Calculated properties

Compound; Symmetry; System; Functional; Remark; Result; observed
HfPt2Se4Te2; Cm; -; HSE06+D3(BJ); -; computed direct band gap 0.779 eV; -
Hg1 Mg2 S4 Zn1; Cm, No. 8; under biaxial strain of -3% in the (010) plane; GGA-PBEsol; -; "strong-absorption edge at α = 10 × 10⁴ cm⁻¹ 2.508 eV; reflectivity at 589 nm 21.75 %; 589 nm refractive index 2.718; extinction coefficient κ (λ = 589 nm) 0.264; 193 nm refractive index 2.260; extinction coefficient κ (λ = 193 nm) 1.776"; -
C6Al2Cl10N2S4; P-1; at 2 GPa; r2SCAN+D3(BJ); -; cell volume per atom 19.6 Å^3/atom; C6Al2Cl10N2S4 (P-1) at ambient pressure: volume 22.63 Å³/atom (293 K, diffraction)
Cr1 K1 O8 S2; P-3, No. 147; -; GGA-PBEsol; -; magnetization M 0.25 Bohr magnetons per atom; saturation moment per atom 0.25 μB (powder, 1.8 K, magnetisation against field)
Mo1 Sn1 V2; Ama2, No. 40; under biaxial strain of -1.5% in the (010) plane; r²SCAN; -; "lattice parameter a 4.905 Å; cell length b 7.144 Å; c-axis lattice parameter 6.979 Å; density ρ 8.597 g cm⁻³; average nearest-neighbor distance 2.542 Å; shortest Sn–neighbor distance in the first coordination shell 2.730 Å"; -
La1 Ni1 Sn1; P-62m, No. 189; -; MACE-MPA-0 (machine-learned potential); without LO-TO splitting; highest Γ-point phonon frequency 164 cm⁻¹; -
Cr1 S2 Sn1; R-3m, No. 166; magnetic configuration: parallel; PBEsol+SOC; -; "DOS near E_F (about ±0.4 eV) 0.496 states/eV per atom; maximum site-projected spin moment 2.717 Bohr magnetons; magnitude of the largest atomic orbital magnetic moment 0.023 Bohr magnetons"; -
cubic Ba2BiTaO6; -; at 5 gigapascals; MVS; -; computed band gap 2.74 eV; Ba2BiTaO6 (R-3): band gap 3.2 eV (film, 40 nm, optical absorption)
Ba2 Pb1 S3; P-3m1, No. 164; P3m1 configuration, 33% heteroatomic pairs; GGA-PBEsol; -; cell volume per atom 29.8 Å^3/atom; -
Sc3Ti2N4; R-3m; -; HSE; -; DOS near E_F (about ±0.2 eV) 0.283 states/eV per atom; -
Na2 Nb1 O4 Tl1; I-42m, No. 121; +2% biaxial strain in (110), no Poisson relaxation; DD-RSH-CAM; -; computed direct band gap 5.921 eV; -
FeCoSi; Pnma; +1.2% biaxial strain in the (010) plane; HSE; -; "DOS near E_F (about ±0.4 eV) 0.340 states/eV per atom; spin polarisation in the vicinity of the Fermi level -37.55 %; maximum site-projected spin moment 2.788 Bohr magnetons"; -
Si3 U1; Pm-3m, No. 221; under biaxial strain of +0.5% in the (001) plane; HSE; -; computed band gap 0.00 eV; unstrained Si3 U1 (cubic, Pm-3m): band gap 0 eV (metallic, no gap)
Cd1 Li4 N2; C2/m, No. 12; -; HSE; -; computed band gap 1.44 eV; -
F4 Sn1; C2/c, No. 15; at 4 gigapascals; vdW-DF; doubtful; directional harmonic mean hole mass ⟨1/m_h*⟩⁻¹ 3.405 m0; -
Co1 Fe2 Pd8; C2/m, No. 12; -; GGA-PBEsol; -; magnetization M 0.98 Bohr magnetons per atom; -
Hg1 Li2 S2 Se2 Si1; Fmm2, No. 42; -; GGA-PBEsol; -; average electron effective mass 0.20 m0; -
Bi3 La4 Te1; Cmmm, No. 65; -; r²SCAN; -; "DOS near E_F (about ±0.4 eV) 0.342 states/eV per atom; energy relative to the I4/mmm ordering 1.578 meV atom⁻¹"; -
Ni1 Pt1 W2; Pmmm, No. 47; -; RPA@r2SCAN; -; formation energy per atom -0.04 eV/atom; -
LiCaH3; Pm-3m; -; SCAN; -; formation energy per atom -0.56 eV/atom; -
Br4 Ge1; C2/c, No. 15; at 8 gigapascals; HSE12s; -; computed band gap 3.75 eV; -
Hf6 In1 Pb1 Zn4; I4/mmm, No. 139; under biaxial strain of +3% in the (001) plane; r2SCAN+rVV10+SOC; -; DOS near E_F (about ±0.4 eV) 0.692 states/eV per atom; -
CoNbO3; R-3; -; DFT-LDA; not the ground state; magnetization M 0.40 Bohr magnetons per atom; -
ordered In0.25Ga0.75N; Pmm2, No. 25; -; GGA-PBEsol; -; "polycrystalline shear wave velocity 3.716 km/s; Debye characteristic temperature from elastic data 534.1 K"; -